We ran HISS on the (101) surface of BaCaPb in P4/nmm (17.8 Å film) (remark: doubtful: the gap is so narrow that the bands may be crossed or inverted) and found that its calculated Eg (direct) is 0.237 eV. We ran LDA on a (11-20) slab of rhombohedral CaGeO3 in R-3 (film 10.3 angstroms in thickness) and found that its calculated Eg (direct) is 3.087 eV. When a (110) slab of monoclinic O7Sr2V2 in C2/m (film 17.6 angstroms in thickness) is calculated with HISS+SOC, the calculated Eg (direct) is 5.699 eV. Measurements on bulk O7Sr2V2 (P-1) find a band gap of 2.97 eV (powder, UV-visible absorption edge). When a (100) slab of tetragonal Cd2HgS2Te in I-4m2 (film 6.5 angstroms in thickness) is calculated with LDA, the calculated Eg (direct) is 0.827 eV. When a (110) slab of tetragonal ordered HgS0.5Se0.5 in I-42d (film 6.4 angstroms in thickness) is calculated with LDA, the calculated Eg (direct) is 0.754 eV. When a sheet of HfS2 in R-3m (4 layers) is calculated with HSE06+D3, the calculated Eg (direct) is 2.854 eV. When a (001) slab of monoclinic Ge2InKO6 in C2/c (film 10.9 angstroms in thickness) is calculated with HSE06, the calculated Eg (direct) is 3.048 eV. When a (010) slab of orthorhombic CdCu2GeSe4 in Pmn21 (film 13.7 angstroms in thickness) is calculated with PBEsol+D3(BJ), the calculated Eg (direct) is 0.246 eV. When bulk CdCu2GeSe4 (orthorhombic, Pmn21) is measured, the band gap is 1.2 eV. When Ga2AlP3 in C2 is calculated with r²SCAN, the calculated Eg (direct) is 1.948 eV. When a 2D form of monoclinic BiTe2 in C2/m (layer count 2) is calculated with r²SCAN+D3(BJ), the calculated Eg (direct) is 1.043 eV. When the (11-20) surface of CsSrBr3 in R3c (16.7 Å film) is calculated with SCAN+rVV10, the calculated Eg (direct) is 4.768 eV. When a 2D form of rhombohedral Ga2MgTe4 in R-3m (1L) is calculated with HISS, the calculated Eg (direct) is 1.224 eV. We ran HSE06+D3 on a 2D form of monoclinic ordered ZrS1.75Se0.25 in Cm (1L) and found that its calculated Eg (direct) is 1.816 eV. When rhombohedral O3SnZr in R-3 is calculated with HSE06, the calculated Eg (direct) is 3.788 eV and the harmonic average of the effective mass of holes over crystal directions is 0.532 mₑ. We ran HISS+SOC on a (100) slab of orthorhombic Bi2Se2Te in Immm (film 10.6 angstroms in thickness) and found that its calculated Eg (direct) is 0.411 eV. When bulk Bi2Se2Te (alloy, R-3m) is measured, the band gap is 0.25 eV (ARPES at 10-80 K). When the (010) surface of LiLa2SbO6 in P21/c (8.6 Å film) is calculated with HSEsol+SOC, the calculated Eg (direct) is 4.030 eV.